AM05 run on delafossite copper gallium oxide finished: elastic constant C11 = 235.4 GPa, elastic constant C12 = 79.23 GPa, elastic constant C13 = 105.8 GPa, elastic constant C33 = 504.2 GPa
PBE run on MgGeN2 (magnesium germanium nitride) (P3m1, no. 156) finished: volume = 12.3 Å³ per atom
PBEsol run on V2TiZrO8 (C222, no. 21), -1.5% uniaxial strain along [100], other dimensions held finished: net moment = 0.16 μB per atom
PBE run on MgSnZn2O4 (P-42m), +1.6% uniaxial strain along [001] finished: energy relative to the unstrained cell = 0.564 meV/atom
r²SCAN run on RbAu (rubidium auride) (Pm-3m, no. 221), -3% biaxial strain in the (001) plane finished: volume = 33.3 Å³ per atom [experiment: unstrained RbAu (Pm-3m): volume = 34.64 Å³/atom (diffraction)]
SCAN run on tetragonal hafnium oxide, +0.8% uniaxial strain along [100] finished: calculated band gap = 5.10 eV [experiment: HfO2 (phase not stated): band gap = 6.0 eV (gate oxide)]
PBE run on SbAlAs2 (P3m1, no. 156) finished: lowest optical phonon at the zone centre (negative if imaginary) = 75.32 cm⁻¹
PET-OMat-S (machine-learned potential) run on GaIn4P2Sb3 (R3m, no. 160) finished: volume = 31.0 Å³ per atom